We ran DFT-PBE on ordered Hf<sub>0.5</sub>Zr<sub>0.5</sub>GeO<sub>4</sub> [I-4, no. 82] (-1.5% biaxial strain in the (001) plane) and found that its mean electron effective mass is 0.82 m_e. We ran DFT-PBE on NiAsP<sub>4</sub> [Pna2<sub>1</sub>, no. 33] and found that its volume is 17.1 Å³/atom. When Mo<sub>2</sub>NbN<sub>3</sub> [P-6, no. 174] (-1.5% uniaxial strain along [0001]) is calculated with MACE-MPA-0 (machine-learned potential), the volume is 11.0 Å³/atom. When an isolated sheet of TaMoSe<sub>4</sub> (+2% uniaxial strain in its plane, at right angles to a shortest lattice vector, other dimensions held) is calculated with DFT-PBEsol, the density of states within about 0.2 eV of the Fermi level is 0.589 states/eV per atom, the energy relative to the unstrained cell is 3.272 meV/atom and the uniaxial stress, positive in tension is 1.918 N/m. When Cd2AsCl [P3m1] (+2.4% biaxial strain in the (0001) plane) is calculated with PET-OMAD-S+D3(BJ) (machine-learned potential) (remark: doubtful: it relaxed to a cell whose proportions differ from the given one's by over 8%; without LO-TO splitting), the highest zone-center phonon frequency is 212 cm-1. When ZrTiN2 [R-3m] is calculated with RPBE (remark: doubtful: it includes the strain energy of another functional's geometry), the energy relative to the P2/m structure is -5.22 meV/atom. We ran DFT (r2SCAN) on HfZrTi<sub>4</sub>N<sub>6</sub> [C2/m, no. 12] (+1.6% uniaxial strain along [001]) and found that its density of states within about 0.4 eV of the Fermi level is 0.376 states/eV per atom, its energy relative to the unstrained cell is 3.309 meV/atom and its uniaxial stress, positive in tension is 6.422 GPa. We ran revTPSS on Al3Ga3WO12 [R3] and found that its formation energy is -2.28 eV/atom. When Pt2Mo-type VNi2 [Immm] (-2% uniaxial strain along [010]) is calculated with DFT-PBEsol, the density of states within about 0.2 eV of the Fermi level is 0.853 states/eV per atom, the mean Fermi velocity is 3.397 10⁵ m/s, the energy relative to the unstrained cell is 2.079 meV/atom and the uniaxial stress, positive in tension is -2.670 GPa. When Sc2FeSe4 [Fd-3m] is calculated with DFT-PBE, the formation energy is -1.20 eV/atom. We ran DFT (r2SCAN) on an isolated sheet of ordered Hf<sub>0.5</sub>Ti<sub>0.5</sub>Si<sub>0.5</sub>Ge<sub>0.5</sub>Te<sub>4</sub> (remark: doubtful) and found that its ionization energy is 4.90 eV. When PtCo<sub>3</sub>SiGe<sub>3</sub> [Pm, no. 6] is calculated with vdW-DF2, the formation energy is -0.05 eV/atom. When MgZn4O5 [Imm2] (-1.2% uniaxial strain along [010]) is calculated with DFT-PBEsol, the volume is 11.8 Å³/atom. When ordered Sn<sub>0.5</sub>Ge<sub>0.125</sub>Si<sub>0.375</sub> [R3m, no. 160] is calculated with PET-OMat-S (machine-learned potential), the shear modulus (Hill average) is 19.67 GPa, the Young's modulus (Hill average) is 51.70 GPa, the elastic constant C11 is 70.17 GPa, the elastic constant C12 is 25.24 GPa, the elastic constant C13 is 36.17 GPa and the elastic constant C33 is 88.59 GPa. We ran MACE-MPA-0 (machine-learned potential) on collinsite (Ca<sub>2</sub>MgH<sub>4</sub>P<sub>2</sub>O<sub>10</sub>) (+2% biaxial strain in the (001) plane) and found that its energy relative to the unstrained cell is 3.864 meV/atom and its mean in-plane stress, positive in tension is 2.874 GPa. We ran PBE+D3(BJ) on NbMo<sub>3</sub>S<sub>8</sub> [Imm2, no. 44] (remark: doubtful) and found that its density of states within about 0.4 eV of the Fermi level is 0.241 states/eV per atom. When Na6SbBi [P-6m2] is calculated with revPBE, the volume is 32.0 Å³/atom. We ran BLYP on RuPtGeSi [P21] and found that its calculated band gap is 0.00 eV. When ordered In<sub>0.5</sub>Al<sub>0.5</sub>P<sub>0.25</sub>As<sub>0.75</sub> [Cm, no. 8] (-1.6% uniaxial strain along [010]) is calculated with HSE06@PBE, the calculated band gap is 1.53 eV. We ran PBE+U on Ca<sub>3</sub>Fe<sub>2</sub>W<sub>2</sub>O<sub>12</sub> [Pm, no. 6] and found that its net magnetic moment is 0.00 μB/atom. When Ti2TaCo3Ge3 [Amm2] is calculated with DFT-PBE, the density of states within about 0.2 eV of the Fermi level is 0.758 states/eV per atom, the spin polarisation near the Fermi level is 4.36 % and the largest spin moment on one atom is 0.534 μB. We ran hybrid DFT (HSE06) on MnGeTe<sub>2</sub> [Pmmm, no. 47] and found that its net magnetic moment is 0.00 μB/atom. When zircon-type ZrSiO<sub>4</sub> (+1.5% uniaxial strain along [001]) is calculated with PBE0@PBE, the calculated band gap is 7.62 eV. Experimentally, unstrained ZrSiO4 (I41/amd) has a band gap of 7.1 eV (estimate from synchrotron-excited luminescence spectra). When LuScAl<sub>2</sub>O<sub>6</sub> [P2<sub>1</sub>/c, no. 14] is calculated with DFT-PBE, the lowest optical phonon at the zone centre (negative if imaginary) is -105.4 cm⁻¹. We ran DFT (LDA) on Fe<sub>2</sub>Co<sub>2</sub>Pt [I4mm, no. 107] and found that its net magnetic moment is 1.69 μB/atom. When BiAlS3 [R3c] (at 1.5 GPa) is calculated with optB88-vdW, the calculated band gap is 1.26 eV. We ran rigid-ion Morse (force field) on ordered Mg<sub>0.5</sub>Zn<sub>0.5</sub>O [R-3m, no. 166] (+2% uniaxial strain along [1-100]) and found that its lowest optical phonon at the zone centre (negative if imaginary) is 178.6 cm⁻¹. We ran DFT-PBEsol on LuYTa2O8 [C2] and found that its density is 8.773 g/cm³, its mean distance to the nearest neighbour is 1.958 Å, its lattice constant a is 6.908 Å, its lattice constant b is 10.84 Å, its lattice constant c is 5.025 Å and its β of the conventional cell is 130.7 °. When MoRu2Al [Fm-3m] is calculated with DFT-PBE, the density of states within about 0.2 eV of the Fermi level is 0.968 states/eV per atom, the mean Fermi velocity is 2.390 10⁵ m/s, the Drude plasma energy (mean over directions) is 3.643 eV, the resistivity times mean free path, ρλ (mean over directions) is 10.54 10⁻¹⁶ Ω m², the shear modulus (Hill average) is 85.24 GPa and the Young's modulus (Hill average) is 229.1 GPa. When ordered W<sub>0.5</sub>Mo<sub>0.5</sub>S<sub>2</sub> [Cm, no. 8] is calculated with PBE+D3(BJ) (remark: doubtful), the mean electron effective mass is 0.58 m_e. When sphalerite-type CdTe is calculated with LAK, the volume is 37.5 Å³/atom. Experimentally, CdTe (F-43m) has a volume of 34.01 Å³/atom (diffraction). When ordered Zr<sub>0.5</sub>Ti<sub>0.5</sub>Si<sub>0.75</sub>Ge<sub>0.25</sub> [Pm, no. 6] (-1.2% biaxial strain in the (100) plane) is calculated with PW91, the density of states within about 0.2 eV of the Fermi level is 0.357 states/eV per atom.